We ran DFT-PBEsol on ordered In0.75Ga0.25As0.75P0.25 (Amm2) and found that its average volume per atom is 26.1 Å^3/atom.
We ran optB88-vdW on BaNCSI (P21/m) and found that its average volume per atom is 26.8 Å^3/atom.
We ran DFT-PBE on CrTaO4 (Cmmm) and found that its average volume per atom is 11.1 Å^3/atom.
When ordered Hf0.75Ti0.25C (P4/mmm) is calculated with PET-MAD-S 1.6 (machine-learned potential), the average volume per atom is 12.0 Å^3/atom.
When Ti2HfCN2 (I4/mmm) is calculated with PET-OMat-S (machine-learned potential), the average volume per atom is 10.7 Å^3/atom.
We ran PET-OMat-S (machine-learned potential) on ordered Sn0.375Si0.625 (P-43m) and found that its average volume per atom is 25.8 Å^3/atom.
When orthorhombic BaF2 is calculated with PBE+D3(BJ), the average volume per atom is 18.7 Å^3/atom. As measured, BaF2 (Fm-3m) has a volume of 19.86 Å³/atom (diffraction).
We ran PET-MAD-S 1.6 (machine-learned potential) on Y2ScGaAlN5 (Cm) and found that its average volume per atom is 11.9 Å^3/atom.
We ran DFT-r2SCAN on GeSiCSn (P3m1) and found that its average volume per atom is 18.5 Å^3/atom.
We ran PET-OMat-S (machine-learned potential) on Sc2InGaAl2N6 (C2) and found that its average volume per atom is 10.5 Å^3/atom.
We ran PET-MAD-S 1.6 (machine-learned potential) on ordered InP0.5Sb0.5 (R3m) and found that its average volume per atom is 30.1 Å^3/atom.
When CoCuSi4 (R-3m) is calculated with SevenNet-0 (machine-learned potential) (remark: doubtful: it relaxed to a cell whose proportions differ from the given one's by over 8%), the average volume per atom is 13.7 Å^3/atom.